Calculated properties

Crystal & Symmetry & lab value & Functional & Mean atomic volume [Å³ per atom] \\
\hline
Cr$_3$B$_4$ & Immm, orthorhombic & volume = 8.20 Å³/atom (diffraction) & GGA-PBE & 8 \\